When Y3PdGe3 (Imm2) is calculated with r2SCAN meta-GGA, the magnetization M is 0.0 μB per atom.
When ThGeO4 (I41/amd) is calculated with HSE06 hybrid DFT, the atomic volume is 14 Å³/atom. Experimentally, it has a volume of 14.24 Å³/atom (diffraction).
When Hf3Sc4O12 (P-1) is calculated with r2SCAN meta-GGA, the formation energy from the elements is -3.8 eV/atom.
We ran r2SCAN meta-GGA on TiRuO4 (Cmmm) and found that its elongation of the Wulff shape is 1.39, its particle flatness (Wulff model) is 1.268, its percentage area of the main crystallographic form in the equilibrium habit is 34 %, its weighted surface energy of the Wulff shape is 1.21 J m-2 and its formation energy E_f of 5 nm NPs is -2.088 eV/atom.
When perovskite calcium titanium oxide (Pnma) is calculated with r²SCAN+rVV10, the magnetization M is 0.0 μB per atom.
We ran r²SCAN+rVV10 on H at an interstitial site in hexagonal cadmium(II) telluride and found that its Eb of one added H atom is -1.95 eV, its relaxation volume of one H interstitial is 1.3 Å³ and its net spin moment change of the simulation cell after inserting one hydrogen atom is 1 μ_B.
When ZnBe4Te5 (I-4) is calculated with r²SCAN+rVV10, the K0 is 59 GPa.
We ran r2SCAN meta-GGA on FeV12Ge3 (Pmmm) and found that its atomic volume is 13 Å³/atom.
When GaSr3N3 (P6_3/m) is calculated with r²SCAN, harmonic, the minimum optical phonon frequency at q = 0 (r2SCAN, imaginary given as negative) is 104 1/cm, the r2SCAN frequency of the highest-lying Γ phonon before the LO-TO correction is 593 1/cm, the lowest r2SCAN vibrational frequency among modes that double the unit cell (negative for an imaginary mode) is 56 1/cm, the largest-magnitude imaginary frequency in the r2SCAN phonon spectrum (shown as negative, 0 if none) is 0 1/cm, the maximum phonon wavenumber at the r2SCAN level is 615 1/cm and the avg. phonon freq. (DFT, r2SCAN) is 257 1/cm.
When La4AsTe3 (Cmmm) is calculated with r2SCAN meta-GGA, the K0 is 59 GPa.
We ran r2SCAN meta-GGA on CsTaB2O6 (Pmn21) and found that its STH level depth is 2.60 eV and its EST(h⁺) is 1.057 eV.
When Li2GeO3 (Cmc21) is calculated with r²SCAN+rVV10, the volumetric mass density is 3.57 g/cm3, the ΔE vs. competing phases is 25 meV atom⁻¹ and the crystal binding energy relative to isolated atoms is 4.80 eV/atom. As measured, Li2GeO3 (Cmc21) has a density of 3.53 g/cm³ (orthorhombic).
We ran r²SCAN+rVV10 on K3Au3Sb2 (R-3m) and found that its volumetric mass density is 6.70 g/cm3, its ΔE vs. competing phases is -31 meV atom⁻¹ and its crystal binding energy relative to isolated atoms is 2.96 eV/atom.
We ran HSE06 hybrid DFT on BaSnAs2O8 (C2/m) and found that its magnetization M is 0.0 μB per atom.
We ran r2SCAN meta-GGA on Pt2Ni3 (P-1) and found that its elastic shear modulus is 86 GPa and its elastic modulus (E) is 229 GPa.
When the (100) facet of Co7Ge (Pmm2) is calculated with r2SCAN meta-GGA, the E_surf is 1.9 J m-2.
When the (321) facet of NiCo3Zr4 (Im-3m) is calculated with r2SCAN meta-GGA, the E_surf is 2.0 J m-2.
We ran HSE06 hybrid DFT on ZnGaON (Pmc21) and found that its calculated minimum direct band gap is 1.82 eV and its calculated electronic band gap Eg with SOC included is 1.79 eV.
We ran HSE06 with spin-orbit coupling where it matters, at 300 K on α-cadmium diphosphide and found that its HSE06 hole DOS mass is 1.06 mₑ.
We ran r2SCAN meta-GGA on Cd4BeS5 (I-4) and found that its magnetization M is 0.0 μB per atom.
When Th2Al3Si (P6/mmm) is calculated with r2SCAN meta-GGA, the elastic shear modulus is 62 GPa and the elastic modulus (E) is 153 GPa.
When the (10-12) facet of α-germanium(IV) nitride is calculated with r²SCAN+rVV10, the E_surf is 2.4 J m-2.
We ran r²SCAN+rVV10 on Ti36H (P-3m1) (no spin) and found that its formation energy from the elements is 0.0 eV/atom.
We ran r2SCAN meta-GGA on Sn4Cu4Lu3 (Immm) and found that its volumetric mass density is 9.59 g/cm3, its ΔE vs. competing phases is 36 meV atom⁻¹, its crystal binding energy relative to isolated atoms is 4.25 eV/atom and its electronic density of states at the Fermi level N(EF) is 0.20 per eV per atom.
When Sc2LaSe4 (Cmcm) is calculated with r2SCAN meta-GGA, the formation energy from the elements is -2.1 eV/atom.
When Ga3Fe2 (P-3m1) is calculated with r2SCAN meta-GGA (remark: the magnetic order is undecided), the max. atomic moment is 2.44 μ_B, the saturation magnetisation μ_0M_s is 0.00 T, the Fermi-level spin polarization magnitude is 0.00 % and the E(lowest non-FM order) − E(FM) is -2 meV per magnetic atom.
We ran r2SCAN meta-GGA on the (112) facet of FeRe3 (I4/mmm) and found that its vacuum work function is 5.2 eV.
When the (110) facet of Ca4Al6O13 (C4A3) (I-43m) is calculated with r²SCAN+rVV10, the VBM depth below vacuum is 4.8 eV.
We ran r2SCAN meta-GGA on InAu11Ba (C2/m) (remark: −0.69 eV and −0.92 eV on other faces) and found that its E_ads(H) − E_ads(O) (r2SCAN) is -1.50 eV.
We ran r2SCAN meta-GGA on AlCu8Si2 (Immm) and found that its elastic shear modulus is 61 GPa and its elastic modulus (E) is 161 GPa.
We ran r2SCAN meta-GGA on Al2MgGeN4 (I-42m) and found that its calculated minimum direct band gap is 3.95 eV.
We ran r2SCAN meta-GGA on Fe2TiAl (Fm-3m) and found that its magnetization M is 0.2 μB per atom. When Fe2TiAl (phase not stated) is measured, the saturation moment per atom is 0.0275 μB (4.2 K).